Calculated properties

We ran HSE06 on a two-dimensional (2D) nanosheet of PtS$_{2}$SnTe$_{2}$ and found that its calculated smallest direct gap is 0.911 eV.
We ran HSE06@PBE on tin monocarbide (P6$_{3}$mc) and found that its calculated smallest direct gap is 1.442 eV.
When aluminium nitride (F-43m) (+2% uniaxial strain along [001]) is calculated with PBE0+D4, the calculated smallest direct gap is 5.960 eV. Measurements on AlN (F-43m) find a smallest direct gap of 5.93 eV (film, spectroscopic ellipsometry).
We ran GW (G₀W₀@PBE) on tantalum(V) oxide (Cmmm) (+3% uniaxial strain along [100]) and found that its calculated smallest direct gap is 3.845 eV. Experiment gives unstrained Ta2O5 (Amm2) a band gap of 4.0 eV (powder, diffuse reflectance).
We ran PBE0 on ordered CdS$_{0.6}$Se$_{0.4}$ (R3m) (+1% biaxial strain in the (0001) plane) and found that its calculated smallest direct gap is 2.299 eV.
When Al$_{2}$GaP$_{3}$ (Imm2) (on the lattice of GaAl2As3) is calculated with HSE06@PBE, the calculated smallest direct gap is 2.553 eV.
When Cu4In3AlO8 (P2/m) (+1% uniaxial strain along [001], other dimensions held) is calculated with PBEsol, the calculated smallest direct gap is 0.496 eV.
We ran AM05 on N$_{2}$NaTa (R-3m) (+4.5% biaxial strain in the (0001) plane, other dimensions held) and found that its calculated smallest direct gap is 1.676 eV.
When trilithium arsenide (Fm-3m) is calculated with r2SCANh, the calculated smallest direct gap is 3.535 eV.
We ran HSE06 on orthorhombic lanthanum dititanate (Cmc2$_{1}$) (+1.2% shear strain between [010] and [100]) and found that its calculated smallest direct gap is 4.591 eV. Experiment gives unstrained La2Ti2O7 (P21) an optical gap of 4.0 eV.
We ran revTPSS on AgCl$_{5}$Na$_{4}$ (Immm) and found that its calculated smallest direct gap is 3.226 eV.
When K$_{2}$O$_{6}$SbTa (P4/mmm) (at 10 GPa) is calculated with HSE06@PBE, the calculated smallest direct gap is 3.486 eV.